Simulation summary

NiBaO2 (space group Cmcm) was studied in DFT-HSE06, where its volume per atom equals 16 Å³/atom. As measured, it has a volume of 15.66 Å³/atom (diffraction).